DFT results

formula; symmetry; system; lab value; method; result
Os3Pu5; C2/c; La_Pu defect (6-fold site), 1 out of 20; -; optPBE-vdW; "near-Fermi-level density of states (DOS, window half-width ≈ 0.4 eV) 2.720 states/eV per atom; spin polarisation in the vicinity of the Fermi level 74.67 %; total spin magnetic moment of the cell 91.94 μB; highest spin magnetic moment among all atomic sites 5.003 μB"
Ge2LaPt (001) surface; Cmcm; 6.6 Å thick; -; r2SCAN+SOC; E_vac − EF 3.8 eV
Hf2NTaTi; P4/mmm; neutral V_Ta defect, 40-atom supercell; -; WC; near-Fermi-level density of states (DOS, window half-width ≈ 0.4 eV) 0.775 states/eV per atom
Sr2CdTeO6; C2/m; -; Sr2CdTeO6 (P21/c): band gap = 3.8 eV (powder, diffuse reflectance); DFT-HSE06; "calculated widest band gap in the vicinity of the Fermi level 3.457 eV; calculated occupied-unoccupied gap 3.457 eV"